C4H6ON2S2 (P-1): calculated and measured properties

Volume
- calculated, r2SCAN+rVV10: 11.12 Å³/atom
- experiment: 11.99 Å³/atom (296 K, diffraction)